Simulation summary

At the r2SCAN meta-GGA level, Hf5 In2 Rh8 Ti1 (P2/m, no. 10) shows a formation energy of -0.9 eV per atom.
At the r2SCAN meta-GGA level, Lu substituting for Sr in Sr2SnO4 (Cmce) (1 in 8) shows a calculated widest gap near the Fermi level of 3.038 eV and a calculated gap between filled and empty levels of 0.000 eV. Experimentally, undoped Sr2SnO4 (Cmce) has an optical gap of 4.6 eV (roughly, at an unstated temperature, by optical absorption).